DFT results

Compound; Symmetry; Case; Functional; Remark; Static dielectric constant; lab value
ordered RbMgP0.5As0.5; P4mm, No. 99; -; PBEsol; -; 12; -
MgPb4Se5; C2/m, No. 12; -; PBEsol; doubtful; 78; -
ordered SrZr0.5Ti0.5O3; Pm, No. 6; -; PBEsol; -; 9; -
LiIrSe2; P-3m1, No. 164; -; PBEsol; doubtful; 20; -
K2Ba2BiSb; P-4m2, No. 115; -2.25% biaxial strain parallel to (100); PBEsol; doubtful; 10; -
RbMgTlF4; I4mm, No. 107; lattice fixed to that of KMgTlF4; PBEsol; -; 13; -
Li2InScSe3S; P1, No. 1; -; r2SCAN; -; 8; -
VIrGe; F-43m, No. 216; -; PBEsol; doubtful; 44; -
BeZnTe2; P-4m2, No. 115; -1.6% [110] uniaxial strain; PBEsol; -; 10; -
ordered Mg0.75Cd0.25O; P-6m2, No. 187; -; PBEsol; -; 11; -
Rb3ClBr2; Immm; -; r2SCAN; -; 5; -
RaInO6I; P312, No. 149; lattice fixed to that of RaAlO6I; r2SCAN; -; 10; -
Ba2OBrI; C2/m, No. 12; -; r2SCAN; -; 7; -
ordered AuAlSe1.5S0.5; P1, No. 1; -; PBEsol; doubtful; 15; -
aluminum tetraoxycarbide (Al4CO4); Cmc2_1, No. 36; +0.5% biaxial strain parallel to (001); r²SCAN+D3(BJ)-ATM; -; 6; -
Cs3Au2Cl; Immm, No. 71; -; PBEsol; -; 7; -
KN3; R-3m; -; PBEsol; -; 4; KN3 (I4/mcm): static permittivity = 6.9
Sc2In2AlN5; C2/m; -; PBEsol; -; 46; -
Li2GeSe2Te; Imm2; -; PBEsol; doubtful; 9; -
Sr2ZnNAs; P2_1/m, No. 11; -; PBEsol; doubtful; 19; -
YLu2ScO6; P1, No. 1; -; r2SCAN; -; 13; -
NaAlSnSe4; I-4, No. 82; -; PBEsol; -; 9; -
BiSbIn2O6; Pmn2_1, No. 31; +2% strain along the [001] axis, no transverse cell relaxation; PBEsol; -; 51; -
K5PS; P4/mmm, No. 123; -; PBEsol; doubtful: two programs disagree under PBEsol; 15; -
ordered LiIn0.5Al0.5Se2; I-4, No. 82; -; PBEsol; -; 8; -
Mg5Se2STe2; Cm; -; r2SCAN; -; 7; -
NaMg2AlS4; I-42m; -; r2SCAN; -; 6; -
ScTl2InCl6; R3, No. 146; -; PBEsol; -; 14; -
MgLa2TiO6; C2/m; -; r2SCAN; -; 35; MgLa2TiO6 (P21/c): static permittivity = 27.6 (powder, microwave resonator)
K6F4BrCl; C2/m, No. 12; -; r²SCAN+D3(BJ); -; 5; -
RbBr; P63/mmc; -; PBEsol; -; 5; RbBr (Fm-3m): static permittivity = 4.51 (4.2 K)
RbY2InS4; P-6m2, No. 187; +2% biaxial strain parallel to (11-20); r2SCAN; -; 20; -